{"formula": "BaNiS3", "sg": "P63/mmc, No. 194", "xc": "GGA-PBEsol", "remark": "without LO-TO splitting", "highest phonon wavenumber at q = 0 (without LO–TO splitting) [cm^-1]": 360}
{"formula": "V3WAl2C2", "sg": "P3m1", "xc": "PET-OMat-S (machine-learned potential)", "remark": "without LO-TO splitting", "highest phonon wavenumber at q = 0 (without LO–TO splitting) [cm^-1]": 673}
{"formula": "In3AlP2As2", "sg": "Amm2, No. 38", "case": "under uniaxial strain of +1.5% in the [001] direction, other dimensions fixed", "xc": "HSE06 hybrid DFT", "remark": "without LO-TO splitting", "highest phonon wavenumber at q = 0 (without LO–TO splitting) [cm^-1]": 360}
{"formula": "MgHgZn2O4", "sg": "P3m1, No. 156", "xc": "GGA-PBEsol", "remark": "without LO-TO splitting", "highest phonon wavenumber at q = 0 (without LO–TO splitting) [cm^-1]": 575}
{"formula": "Sc3In2Al2N7", "sg": "R-3m, No. 166", "xc": "GGA-PBEsol", "remark": "without LO-TO splitting", "highest phonon wavenumber at q = 0 (without LO–TO splitting) [cm^-1]": 689}
{"formula": "MnAg2AuS4", "sg": "I-42m", "case": "+1% biaxial strain in the (001) plane, other dimensions held", "xc": "HSE06 hybrid DFT", "remark": "without LO-TO splitting", "highest phonon wavenumber at q = 0 (without LO–TO splitting) [cm^-1]": 316}
{"formula": "Cs3TeO3F3", "sg": "R3, No. 146", "xc": "GGA-PBEsol", "remark": "without LO-TO splitting", "highest phonon wavenumber at q = 0 (without LO–TO splitting) [cm^-1]": 742}
{"formula": "BaI2", "sg": "P-62m, No. 189", "xc": "GGA-PBEsol", "remark": "without LO-TO splitting", "highest phonon wavenumber at q = 0 (without LO–TO splitting) [cm^-1]": 111}
{"formula": "AuZn5", "sg": "P-62m", "xc": "r2SCAN meta-GGA", "remark": "without LO-TO splitting", "highest phonon wavenumber at q = 0 (without LO–TO splitting) [cm^-1]": 205}
{"formula": "KAgSe", "sg": "P63/mmc, No. 194", "xc": "GGA-PBEsol", "remark": "without LO-TO splitting", "highest phonon wavenumber at q = 0 (without LO–TO splitting) [cm^-1]": 158}
{"formula": "alpha-Ga2O3", "sg": "R-3c, No. 167", "xc": "GGA-PBEsol", "remark": "without LO-TO splitting", "highest phonon wavenumber at q = 0 (without LO–TO splitting) [cm^-1]": 669, "experimental value": "Ga2O3 (corundum, R-3c): highest zone-centre phonon 686.7 cm⁻¹ (film, Raman scattering)"}
{"formula": "Y4Pd3PtBi4", "sg": "P-43m", "xc": "r2SCAN meta-GGA", "remark": "without LO-TO splitting", "highest phonon wavenumber at q = 0 (without LO–TO splitting) [cm^-1]": 174}